DFT results

As measured, CsPO3 (phase not stated) has a formation enthalpy of -296.7 kcal/mol (298 K). r²SCAN predicts that CsPO3 in No. 62 has an energy of formation of -2.44 eV per atom.
r2SCAN+rVV10 predicts that ZrPdPt in No. 107 has a calculated band gap of 0.00 eV.
VASP (PBEsol with hybrid band edges) predicts that silicon containing 10^16.8 Ga atoms/cm³ and 10^16 P atoms/cm³, heat-treated at 600 °C following growth in a 10^−4 bar hydrogen ambient at 1100 °C has a log10 of the holes per cm³ of 16.71, an acceptor level of 0.0431 eV and a supersaturation of -1.07 eV.
r²SCAN predicts that the (010) facet of BaScSnS in No. 63 has a surface energy of 0.32 J/m².
r²SCAN gives BaRh2B2 in No. 139 a density of 6.93 g/cm³, an energy above competing phases of -62 meV/atom, a cohesive energy of 5.64 eV/atom and a states at Fermi level of 0.22 per eV per atom.
r²SCAN predicts that Mg8Os3SiH18 in No. 65 has a volume of 9.5 Å³ per atom.
r²SCAN gives Y3CNF2 in No. 160 a volume of 14.8 Å³ per atom.
r²SCAN predicts that K2CdSiO4 in I-4 has a net moment of 0.00 μB per atom.
VASP (PBEsol with hybrid band edges) predicts that germanium–silicon with 45% silicon content, grown at 600 °C and doped with gallium to 10^19.5 atoms/cm³ and tin to 10^20 atoms/cm³ has a log10 of the holes per cm³ of 19.50, an acceptor level of 0.0239 eV, a log10 of the compensating charge per cm³ of 12.03 and a supersaturation of -0.0487 eV.
r²SCAN predicts that AlRh7V8O32 in No. 12 has a calculated band gap of 0.96 eV.
r²SCAN predicts that Pb2HgF6 in Immm (anion: F) has an energy of hydrolysis to HF of 0.01 eV per H₂O.
r²SCAN gives BaYPd2 in Pmmn an energy of formation of -0.71 eV per atom.
r²SCAN predicts that La2ZnO4 in Cmce has a calculated band gap of 2.05 eV.
VASP (PBEsol with hybrid band edges) predicts that Cd/Te co-doped GaSe (Cd: 10^17.3 cm⁻³, Te: 10^20.7 cm⁻³, growth temperature: 900 °C, anion share: 0.8) has a log10 of the holes per cm³ of 15.67, a log10 of the compensating charge per cm³ of 17.12, a log10 of the solubility per cm³ of 18.29 and a supersaturation of -0.255 eV.
HSE06 gives threefold vacancy beside Si in polar HfO2 at Δμ(O) = −1.5 eV a relaxation energy of the first electron of 1.53 eV, an optical depth of the first electron of 3.28 eV, a correlation energy U of -0.603 eV and a binding energy of 1.28 eV.
r²SCAN predicts that Si: the Si(001) surface with 2 F added, structure 9bbb54 has an energy from the start of -0.49 eV.
r²SCAN predicts that SrIrSi in No. 109 has an energy of formation of -0.67 eV per atom.
In the lab, NaBiO3 (R-3) shows a volume of 14.30 Å³/atom (diffraction). HSE06 predicts that NaBiO3 in No. 161 has a volume of 13.0 Å³ per atom.
r²SCAN predicts that the (10-14) surface of AgAuSc2O4 in R-3m has a semilocal ionisation energy of 4.81 eV and a semilocal electron affinity of 2.96 eV.
r²SCAN gives Ba2Ge in No. 62 a net moment of 0.00 μB per atom.
r²SCAN predicts that MgBe2O3 in No. 36 has an energy of formation of -2.92 eV per atom.
Golden-rule ionisation rates on PBE orbitals with energies corrected to HSE06 gives a 30-µm-thick zinc-blende BN drift layer with a doping concentration of 2×10¹⁵ cm⁻³ a holes' ionisation threshold of 7.93 eV.
HSE06 predicts that Y2WO6 in Ccce has a calculated band gap of 4.27 eV.
When LuC2 (I4/mmm) is measured, the density is 8.728 g/cm³ (X-ray). PBE gives CaC2-type LuC2 in No. 139 a density of 8.58 g/cm³, an energy above competing phases of 120 meV/atom, a cohesive energy of 6.78 eV/atom and a states at Fermi level of 0.24 per eV per atom.
r2SCAN+U predicts that Ba2NiF6 in No. 139 has a net moment of 0.00 μB per atom.
r2SCAN+rVV10 predicts that Sr2MgZnF8 in Cm has a calculated band gap of 5.72 eV.
r2SCAN+rVV10 gives Sr2HfZrSb2 in P-4m2 a density of 6.62 g/cm³, an energy above competing phases of 126 meV/atom, a cohesive energy of 4.50 eV/atom and a states at Fermi level of 0.33 per eV per atom.
HSE06+D3 predicts that HgInIO6 in No. 150 has a calculated least direct gap of 1.86 eV, a density of 7.67 g/cm³ and an energy above competing phases of -45 meV/atom.
r²SCAN gives the (102) facet of LaMg2Si2 in No. 123 a surface energy of 1.19 J/m².
PBE-D3(BJ) gives SiO2 with the CFI topology at a temperature of 380 K and a pressure of 1 bar an energy above the quartz form of 9.08 kJ/mol per T.
r²SCAN predicts that Mg4Rh2Pt in I4/mmm has a net moment of 0.00 μB per atom.
r2SCAN+rVV10 predicts that Ba2ThN2 in No. 164 has an energy of formation of -1.14 eV per atom.